We ran PBEsol on PbMg3SeTe3 (Pmm2, No. 25) and found that its lowest optical-branch frequency at the BZ center (negative for an imaginary mode) is 26.32 cm^-1, its average ε∞ is 6.386 and its static refractive index n(0) averaged over directions is 2.527.
When Sc4AgNi2Li (R-3m, No. 166) is calculated with HSE06, the average DOS within approximately ±0.2 eV of the Fermi level is 0.579 states/eV per atom.
We ran PBEsol+U on Mg6TiO8 (Fm-3m, No. 225) and found that its V/N is 10.1 A^3/atom.
When gallium niobate (GaNbO4) (C2/m, No. 12) is calculated with OFR2, the conduction-band effective mass is 1.83 m_e.
When Ti3Cr2C2N3 (I4mm, No. 107) (using the Zr3Cr2C2N3 cell parameters) is calculated with MS1, the average DOS within approximately ±0.2 eV of the Fermi level is 0.170 states/eV per atom, the spin polarization near the Fermi level is -16.84 % and the largest local magnetic moment (spin contribution) is 2.897 Bohr magnetons.
We ran r2SCANh on ZrS2 (Fd-3m) and found that its computed minimum direct energy gap is 1.295 eV.
We ran PET-OMat-S (machine-learned potential) on Ta3Ni5 (Cmmm, No. 65) and found that its incompressibility is 204 GPa.
We ran r2SCAN on karelianite (vanadium sesquioxide) (at 3 GPa) and found that its V/N is 9.9 A^3/atom. In experiments on V2O3 (R-3c) at ambient pressure, the volume is 9.86 Å³/atom (diffraction).